Calculated properties

kesterite Cu2ZnSnS4 | HSE06+D3 | ΔH_f -0.58 eV atom⁻¹ [measured: formation enthalpy = -468 kJ/mol (at 298 K, by reaction calorimetry from simple sulphides)]
clausthalite (PbSe) | r2SCAN, corrected for spin-orbit coupling | ΔH_f -0.57 eV atom⁻¹ [measured: formation enthalpy = -102.9 kJ/mol (298 K)]
Cs2AgBiBr6 double perovskite | r2SCAN, corrected for spin-orbit coupling | ΔH_f -1.27 eV atom⁻¹
CdCl2-type NiCl2 (R-3m) | PBE0 | ΔH_f -1.28 eV atom⁻¹ [measured: formation enthalpy = -1.05 eV/atom (trigonal, 298 K)]
rock-salt EuSe | r2SCAN0 | ΔH_f -2.44 eV atom⁻¹ [measured: formation enthalpy = -392.5 kJ/mol]
NaCaB5O6(OH)6·5H2O (P-1) | r²SCAN | ΔH_f -1.73 eV atom⁻¹
O11 Pr2 Te4 (C2/c) | PBEsol | ΔH_f -1.84 eV atom⁻¹
orthorhombic Ruddlesden–Popper La4Ni3O10 (Cmce) | optB88-vdW | ΔH_f -2.65 eV atom⁻¹
C-type La2O3 | r2SCAN+D4 | ΔH_f -3.73 eV atom⁻¹ [measured: La2O3 (A-type (hexagonal), P-3m1): formation enthalpy = -3.717 eV/atom (298.15 K, combustion calorimetry)]
Pb2(VO)3(SeO3)5 (Pnma) | r2SCAN+rVV10, corrected for spin-orbit coupling | ΔH_f -1.51 eV atom⁻¹
CdO (Fm-3m) | MS2 | ΔH_f -1.06 eV atom⁻¹ [measured: formation enthalpy = -254.6 kJ/mol (298 K)]
Sn3 Zr5 (P6_3/mcm) | r2SCANh | ΔH_f -0.67 eV atom⁻¹ [measured: formation enthalpy = -570 kJ/mol, or -0.738 eV per atom]
cubanite (CuFe2S3) (Pnma) | vdW-DF2 | ΔH_f -0.52 eV atom⁻¹
Ba4 Ga4 Se12 Sn1 (P-42_1c) | PBE | ΔH_f -1.19 eV atom⁻¹
orthorhombic CaZrO3 | r²SCAN | ΔH_f -3.60 eV atom⁻¹ [measured: formation enthalpy = -3.682 eV/atom (powder, 298.15 K, hydrofluoric acid solution calorimetry)]
α-BeH2 (Ibam) | RPBE | ΔH_f -0.01 eV atom⁻¹ [measured: BeH2 (phase not stated): formation enthalpy = -19.3 kJ/mol, or -0.0667 eV/atom]
NaBH4 (P42/nmc) | vdW-DF3-opt2 | ΔH_f -0.35 eV atom⁻¹ [measured: NaBH4 (I, Fm-3m): formation enthalpy = -183.3 kJ/mol]
ErFeO3 (Pnma) | PBE+D3 | ΔH_f -2.51 eV atom⁻¹ [measured: formation enthalpy = -1397 kJ/mol, or -2.896 eV/atom (compiled experimental thermochemistry)]
Al2 Fe3 Si4 (Cmcm) | rVV10 | ΔH_f -0.33 eV atom⁻¹
Bi4 Ge1 Te7 (P-3m1) | AM05 | ΔH_f -0.20 eV atom⁻¹ [measured: formation enthalpy = -231.7 kJ/mol (298 K, EMF)]
chalcopyrite CuGaTe2 (I-42d) | vdW-DF3-opt2 | ΔH_f -0.24 eV atom⁻¹ [measured: formation enthalpy = -168.2 kJ/mol]
cubic Laves phase LaRh2 | optB88-vdW | ΔH_f -0.73 eV atom⁻¹
O1 Se1 Th1 (P4/nmm) | BEEF-vdW | ΔH_f -2.94 eV atom⁻¹
KSb (P21/c) | vdW-DF-cx | ΔH_f -0.45 eV atom⁻¹ [measured: formation enthalpy = -82.42 kJ/mol (298.15 K, National Bureau of Standards selected value)]
α-MnS (Fm-3m) | r²SCAN | ΔH_f -1.08 eV atom⁻¹ [measured: formation enthalpy = -49 kcal/mol, or -1.06 eV/atom (alabandite, 298 K)]
UO (Fm-3m) | B3LYP | ΔH_f -2.74 eV atom⁻¹
cubic perovskite BaSnO3 | HSE06+D3 | ΔH_f -2.43 eV atom⁻¹
pyrochlore AgSbO3 | HSEsol | ΔH_f -1.07 eV atom⁻¹
Al1 Re2 (I4/mmm), at the r2SCAN geometry | RPA | ΔH_f -0.25 eV atom⁻¹
CdI2-type TiCl2 (P-3m1) | vdW-DF3-opt2 | ΔH_f -1.66 eV atom⁻¹ [measured: formation enthalpy = -513.8 kJ/mol, or -1.775 eV/atom (298 K)]
As1 Pr1 (Fm-3m) | MS2 | ΔH_f -1.57 eV atom⁻¹ [measured: formation enthalpy = -73.4 kcal/mol (NaCl structure)]
TiP-type MoC | revPBE | ΔH_f 0.11 eV atom⁻¹ [measured: MoC (phase not stated): formation enthalpy = -8.368 kJ/mol (298 K)]